PW91 run on face-centered cubic palladium finished: volume per atom = 15.4 Å^3/atom; vs measured: volume = 14.75 Å³/atom (diffraction)
AM05 run on titanium dioxide(B) (remark: doubtful: it includes the strain energy of another functional's geometry) finished: formation enthalpy = -3.05 eV per atom; vs measured: TiO2 (rutile, P42/mnm): formation enthalpy = -944 kJ/mol (298 K)
MACE-MPA-0 (machine-learned potential) run on Pd3PtGe4 (Pm, #6), biaxial ε_∥ = -3%, (001) plane finished: strain energy = 15.28 meV/atom, average in-plane stress (σ_xx + σ_yy)/2 (tensile > 0) = -5.034 GPa
LAK run on Ba2CuO2Cl (R-3m), +1% biaxial strain in the (0001) plane finished: calculated E_gap = 2.67 eV
PET-MAD-S 1.6 (machine-learned potential) run on rock-salt germanium selenide (Fm-3m, #225) finished: volume per atom = 22.4 Å^3/atom; vs measured: GeSe (Pnma): volume = 22.91 Å³/atom (diffraction)
PET-OMAD-S (machine-learned potential) run on Hf3Si3N8 (R3) finished: volume per atom = 11.6 Å^3/atom
rSCAN run on BaPO3 (P21/c, #14), +3% uniaxial strain parallel to [100] finished: direction-averaged hole mass m_h (harmonic mean) = 3.146 m0
DFT-PBEsol run on Hf2ZrSi3O12 (P1) finished: volume per atom = 16.6 Å^3/atom
DFT-PBEsol run on HfSnGeSiO8 (P2) finished: calculated lowest direct bandgap = 2.487 eV
DFT-PBE run on HfZrC2 (Imma) finished: N(E) within ~0.4 eV of E_F = 0.152 states/eV per atom
PET-OMAD-S (machine-learned potential) run on PbMgSSe (Pmm2) finished: Voigt–Reuss–Hill shear modulus = 22.41 GPa, Hill-averaged Young's modulus = 55.74 GPa, ν_VRH = 0.244, polycrystalline longitudinal sound velocity = 3.411 km/s, aggregate shear-wave velocity V_S = 1.986 km/s, Debye temperature from elastic wave velocities = 224.2 K
DFT-PBE run on MoTi4C5 (R-3m, #166), +0.5% uniaxial strain parallel to [0001] finished: volume per atom = 10.2 Å^3/atom
DFT (LDA) run on Co8NbAl2W (P3m1, #156) finished: magnetic moment = 0.14 μB per atom
DFT-r2SCAN run on Sn2ZrPb3O9 (P4/mmm, #123) finished: direction-averaged hole mass m_h (harmonic mean) = 1.660 m0
DFT-PBE run on B2 iron rhodium (Pm-3m, #221) finished: magnetic moment = 2.13 μB per atom; vs measured: saturation moment per atom = 1.85 μB (CsCl-type, polycrystal, 52.0 at.% Rh; high-temperature ferromagnetic phase, extrapolated to 0 K, magnetization)
HSEsol run on beta-quartz germanium dioxide (P6222, #180) finished: calculated lowest direct bandgap = 5.208 eV; vs measured: GeO2 (rutile, P42/mnm): band gap = 4.6 eV
DFT-PBEsol run on Mo3TaN4 (P2/m, #10) finished: N(E) within ~0.2 eV of E_F = 0.466 states/eV per atom
PET-OMAD-S (machine-learned potential) run on TiHf2N3 (C2/m, #12), C2/m ordering finished: volume per atom = 10.7 Å^3/atom
DFT-PBEsol run on cubic diamond (carbon), biaxial ε_∥ = +3.6%, (001) plane finished: volume per atom = 6.0 Å^3/atom; vs measured: unstrained C (Fd-3m): volume = 5.67 Å³/atom (323 K, diffraction)
DFT-PBEsol run on SnSi7C8 (R3m), +1.2% shear strain between [0001] and [1-100] finished: mean nearest-neighbor separation = 1.894 Å, distance from carbon to the closest atom in its first coordination shell = 1.841 Å, d_max from C to its first coordination shell = 2.045 Å
GFN1-xTB (tight binding) run on ScIn5N6 (P31m, #157) finished: volume per atom = 14.6 Å^3/atom
DFT-r2SCAN run on Pd3Ni3Mn2N2 (P4mm) finished: N(E) within ~0.2 eV of E_F = 0.590 states/eV per atom, spin polarisation near the Fermi level = -49.69 %, maximum local spin moment = 4.356 Bohr magnetons
DFT-r2SCAN run on Pb2CGe (P-4m2, #115) finished: volume per atom = 25.0 Å^3/atom
rVV10 run on In2NP (P-3m1) finished: N(E) within ~0.2 eV of E_F = 0.436 states/eV per atom, avg. Fermi velocity v_F = 6.243 10⁵ m/s